First-principles data

Within r2SCAN meta-GGA, the (11-20) surface of InGaN<sub>2</sub> (indium gallium nitride) (space group R-3m, No. 166) (9.4 Å thick) (remark: doubtful: so small a gap may close between the k-points) is found to have a calculated energy band gap of 0.05 eV. Experiment gives In0.5Ga0.5N (alloy, wurtzite, P63mc) a band gap of 1.75 eV (film, 295 K, optical absorption). Within DFT (PBEsol), a neutral La-on-Al antisite in La2Al2I (space group P63/mmc) (30-atom cell) is found to have an electronic density of states near the Fermi level (within about 0.4 eV) of 0.545 states/eV per atom. Within r2SCAN meta-GGA, the FeSi-type CoSi (001) surface (4.4 Å thick) is found to have a work function Φ of 4.69 eV. Experiment gives CoSi (P213) a work function of 4.87 eV (polycrystal). Within revTPSS, neutral Ge<sub>Se</sub> (site 7 of 7) in GeBi<sub>3</sub>SbSe<sub>7</sub> (space group P3m1, No. 156) (supercell size: 36 atoms) is found to have a calculated energy gap between occupied and unoccupied states of 0.045 eV. Within PBE+D3(BJ), VSeS (space group P-6m2, No. 187) is found to have a unit-cell parameter a of 3.211 Å and a unit-cell edge length c of 24.02 Å. Within DFT (PBEsol), neutral I<sub>Bi</sub> in AgBiAsI (space group R3m, No. 160) (supercell size: 28 atoms, reference: pure elements) (remark: doubtful: it includes the strain energy of another functional's geometry) is found to have a ΔE<sub>f</sub> of 0.12 eV. Sb<sub>Sn</sub> in SnGe (tin germanide) (space group F-43m, No. 216) (1-in-16 replacement) was studied in DFT (PBE) (remark: doubtful: it includes the strain energy of another functional's geometry), where its substitution energy E<sub>sub</sub> equals 0.49 eV. the Fe-Pt-Ga compound FePtGa<sub>2</sub> (space group P4/mmm, No. 123) was studied in DFT-LDA (remark: doubtful), where its electronic density of states near the Fermi level (within about 0.2 eV) equals 0.341 states/eV per atom. the Y-V-Sn compound YV<sub>6</sub>Sn<sub>6</sub> (space group P6/mmm, No. 191) was studied in r2SCAN meta-GGA, where its D<sub>calc</sub> equals 7.662 g/cm^3, its nearest-neighbor distance averaged over all atoms equals 2.798 Å, its unit-cell parameter a equals 5.482 Å, its unit-cell edge length c equals 9.218 Å and its mean nearest-neighbour (NN) distance of vanadium for a coordination number of 10 equals 2.783 Å. Experimentally, it has a = 5.527, c = 9.191 Å (single crystal, single-crystal X-ray diffraction). Within AM05, the (110) surface of Nb-W compound Nb<sub>2</sub>W<sub>3</sub> (space group C2/m, No. 12) (4.3 Å thick) is found to have a work function Φ of 3.87 eV. Within DFT (PBE), the Ge<sub>2</sub>Si<sub>3</sub>C<sub>3</sub>Sn<sub>2</sub> (11-20) surface (space group R3m, No. 160) (3.6 Å thick) is found to have a surface energy of 0.64 J/m2. A 2D form of InGaSeTe (space group R3m, No. 160) (1 ML) was studied in PBE+D3(BJ) (remark: doubtful), where its electron affinity χ equals 4.42 eV. the Ta-Fe compound TaFe<sub>3</sub> (space group Fm-3m, No. 225) was studied in r2SCAN+rVV10, where its electronic density of states near the Fermi level (within about 0.4 eV) equals 0.626 states/eV per atom, its spin polarisation near the Fermi level equals 7.71 % and its maximum local spin moment equals 2.782 Bohr magnetons. Within r2SCAN meta-GGA, the Hg<sub>2</sub>ZnTeS<sub>2</sub> (100) surface (space group Imm2, No. 44) (6.4 Å thick) is found to have a surface energy of 0.28 J/m2. The (001) surface of perovskite BaZrS3 (space group Pnma) (10.4 Å film) was studied in DFT (PBEsol), where its electron affinity χ equals 4.87 eV. Within DFT (PBEsol), the CdAs<sub>2</sub>O<sub>6</sub> (11-20) surface (space group P-31m, No. 162) (7.3 Å thick) is found to have a nearest-neighbor distance averaged over all atoms of 1.844 Å, a film thickness (nucleus to nucleus) of 6.846 Å and a shortest interatomic distance d<sub>min</sub> of 1.690 Å. Within DFT-LDA, the Ni<sub>2</sub>GeSi (100) surface (space group P2<sub>1</sub>, No. 4) (4.5 Å thick) is found to have a work function Φ of 4.85 eV. Neutral O<sub>i</sub> in TaSiAs (space group P4/nmm, No. 129) (supercell size: 24 atoms) was studied in r2SCAN meta-GGA, where its electronic density of states near the Fermi level (within about 0.4 eV) equals 0.236 states/eV per atom. Within r2SCAN meta-GGA, Cl<sub>Se</sub> in zinc-blende CdSe (1-in-16 replacement) is found to have a calculated largest E<sub>g</sub> near the Fermi energy of 0.983 eV and a calculated energy gap between occupied and unoccupied states of 0.000 eV. Measurements on undoped CdSe (sphalerite, F-43m) find a band gap of 1.7 eV (300 K, direct). The (100) surface of TaAs (tantalum arsenide) (space group I4<sub>1</sub>md, No. 109) (8.7 Å thick) was studied in DFT (PBEsol), where its work function Φ equals 4.83 eV. Within DFT (PBEsol), MgTaNbO<sub>6</sub> (magnesium tantalum niobium oxide) (space group P-42<sub>1</sub>m, No. 113) is found to have a unit-cell parameter a of 4.727 Å and a unit-cell edge length c of 9.165 Å. Within vdW-DF-cx, the (100) surface of BiAs (bismuth arsenide) (space group C2/m, No. 12) (7.2 Å thick) is found to have an electronic density of states near the Fermi level (within about 0.2 eV) of 0.212 states/eV per atom. Within DFT (PBEsol), LiVO<sub>2</sub> (lithium vanadium oxide) (space group P4/mmm, No. 123) is found to have an electronic density of states near the Fermi level (within about 0.4 eV) of 0.519 states/eV per atom and a maximum local spin moment of 1.007 Bohr magnetons. the Ge<sub>2</sub>N<sub>2</sub>O (010) surface (space group Cmc2<sub>1</sub>, No. 36) (8.7 Å thick) was studied in DFT (PBEsol), where its electron affinity χ equals 4.83 eV. Within DFT (PBE), the (10-10) surface of HfZrC<sub>2</sub> (hafnium zirconium carbide) (space group R-3m, No. 166) (5.7 Å thick) is found to have a work function Φ of 3.95 eV. Within PET-OMat-S (machine-learned potential), InAlAsSb (space group R3m, No. 160) is found to have a ΔH<sub>f</sub> of -0.17 eV/atom. The (0001) surface of β-Si3N4 (space group P63/m) (7.3 Å film) was studied in PW91, where its valence band maximum below the vacuum level equals 5.83 eV. Within DFT (PBEsol), Ti<sub>4</sub>Pt<sub>4</sub>Si<sub>3</sub>Ge (space group P-43m, No. 215) is found to have a D<sub>calc</sub> of 9.312 g/cm^3, a nearest-neighbor distance averaged over all atoms of 2.526 Å, a unit-cell parameter a of 5.860 Å, a mean nearest-neighbour (NN) distance of germanium for a coordination number of 4 of 2.571 Å and a mean nearest-neighbour (NN) distance of silicon for a coordination number of 4 of 2.527 Å. Within DFT (PBEsol), a 2D form of InBiSb<sub>2</sub>Te<sub>6</sub> is found to have a mean in-plane stiffness (2D Young's modulus) of 49.47 N/m and an enthalpy of mixing from the two-dimensional end members BiSbTe<sub>3</sub> and InSbTe<sub>3</sub> of the same structure type of 4.083 meV/atom. Ga<sub>Sn</sub> in Sn<sub>4</sub>GeC<sub>3</sub> (space group P-43m, No. 215) (Ga doping level: 6.25%) was studied in revPBE+D3(BJ), where its calculated energy gap between occupied and unoccupied states equals 0.000 eV. WRuO4 (space group Cmmm) was studied in PW91, where its K<sub>0</sub> equals 256 GPa. the Mg<sub>2</sub>Hg<sub>2</sub>S<sub>3</sub>Se (11-20) surface (space group R3m, No. 160) (10.5 Å thick) was studied in r2SCAN meta-GGA, where its valence band maximum below the vacuum level equals 6.09 eV.